[PET-OMat-S (machine-learned potential)] intermetallic Ag₅Cu (space group P4/mmm): formation energy from the elements = 0.04 eV atom⁻¹
[vdW-DF] Nb₂MoWS₆Se₂ (space group P1) (remark: doubtful: it includes the strain energy of another functional's geometry): formation energy from the elements = -0.98 eV atom⁻¹
[r2SCAN] TiMo₂W₃PtAl (space group P1): formation energy from the elements = -0.18 eV atom⁻¹
[optB86b-vdW] barium molybdenum telluride BaMo₃Te₃ (space group P6₃/m) (remark: doubtful: it includes the strain energy of another functional's geometry): formation energy from the elements = -0.61 eV atom⁻¹
[LDA] hafnium zirconium niobium sulfide HfZr₂NbS₈ (space group C2/m): formation energy from the elements = -1.64 eV atom⁻¹
[r2SCAN] Mg4PtPdGe2 (space group P-6m2): formation energy from the elements = -0.52 eV atom⁻¹
[r²SCAN+D3(BJ)+SOC] intermetallic Sr₄Ca₆Pd₃Ir (space group P1) (remark: doubtful: it includes the strain energy of another functional's geometry): formation energy from the elements = -0.37 eV atom⁻¹
[optPBE-vdW] YScCS (space group P63mc) (remark: doubtful: it includes the strain energy of another functional's geometry): formation energy from the elements = -1.46 eV atom⁻¹
[SevenNet-0 (machine-learned potential)] Y₂BiSbO₈ (space group Cmmm): formation energy from the elements = -2.17 eV atom⁻¹
[PBEsol] Hf₈Au₂SiGeC₄ (space group Imm2): formation energy from the elements = -0.81 eV atom⁻¹
[r2SCAN] Cu4MnTe4 (space group I-42m): formation energy from the elements = -0.20 eV atom⁻¹
[PBEsol] intermetallic Ti₂Sn (space group Cmcm): formation energy from the elements = -0.39 eV atom⁻¹
[LAK] Sr2SbBr (space group R-3m) (remark: doubtful: it includes the strain energy of another functional's geometry): formation energy from the elements = -1.66 eV atom⁻¹
[PET-OMAD-S (machine-learned potential)] CdAlAsSe (space group R3m): formation energy from the elements = -0.50 eV atom⁻¹
[PBEsol] lanthanum platinum germanide LaPtGe₂ (space group Cmcm): formation energy from the elements = -0.98 eV atom⁻¹
[r²SCAN+SOC] intermetallic Ca₂Pt₂Cd (space group Immm) (remark: doubtful: it includes the strain energy of another functional's geometry): formation energy from the elements = -0.86 eV atom⁻¹
[PET-OMat-S (machine-learned potential)] MgGaAlS₃Te (space group P1): formation energy from the elements = -0.90 eV atom⁻¹
[r²SCAN+rVV10] CsKMgSnS₄ (space group I222): formation energy from the elements = -1.28 eV atom⁻¹
[r²SCAN+D3(BJ)-ATM+SOC] Sn₃S₅Se (space group P31m), isolated sheet, 1-layer (remark: doubtful: it includes the strain energy of another functional's geometry): formation energy from the elements = -0.50 eV atom⁻¹
[HSE06] Sr₂YScAu₄Zn₄ (space group C2/m): formation energy from the elements = -0.61 eV atom⁻¹
[LDA] InAlBP₃ (space group P3m1) (remark: doubtful: it includes the strain energy of another functional's geometry): formation energy from the elements = -0.10 eV atom⁻¹
[r2SCAN] CoIn4 (space group Pm-3m): formation energy from the elements = 0.09 eV atom⁻¹
[r²SCAN+rVV10] NiB (space group I41/amd): formation energy from the elements = -0.24 eV atom⁻¹; vs expt.: NiB (Cmcm): formation enthalpy -46 kJ/mol (quoted from thermochemical reference data)
[PBEsol] Ge₄Sn (space group C2/m): formation energy from the elements = 0.03 eV atom⁻¹